Computed values

Task: estimate the PBE+D3(BJ) result for Ge3SnC4 [P3m1].
Answer: volume 15.8 Å^3/atom

Q: What does DFT (PBE) give for rock-salt TiN [Fm-3m]?
A: The volume is 9.6 Å^3/atom.
In the lab, TiN (Fm-3m) shows a volume of 9.51 Å³/atom (diffraction).

Q: What does revPBE give for tetragonal Ga₃PSb₂ [I4̄m2, tetragonal]?
A: The volume is 27.9 Å^3/atom.

Task: estimate the CHGNet 0.3.0 (machine-learned potential) result for orthorhombic Ni₂PdIn₃ [Cmmm, orthorhombic] (biaxial ε∥ = +3%, (001) plane).
Answer: volume 19.2 Å^3/atom

Q: What does DFT (PBEsol) give for rocksalt potassium iodide?
A: The volume is 43.1 Å^3/atom.
Experimentally, it has a volume of 44.09 Å³/atom (diffraction).

Task: estimate the DFT (PBEsol) result for beta-silicon nitride (pressurized to 3 GPa).
Answer: volume 10.3 Å^3/atom
As measured, Si3N4 (P63/m) at ambient pressure has a volume of 10.40 Å³/atom (295 K, diffraction).

Task: estimate the DFT-LDA result for PbMgS2 [R3m] (at 2 GPa).
Answer: volume 25.8 Å^3/atom

Task: estimate the SevenNet-0 (machine-learned potential) result for rhombohedral zinc metasilicate (ZnSiO₃) [R32, rhombohedral] (+1.2% strain applied along the [0001] axis).
Answer: volume 9.2 Å^3/atom
In experiments on unstrained ZnSiO3 (C2/c), the volume is 11.05 Å³/atom (diffraction).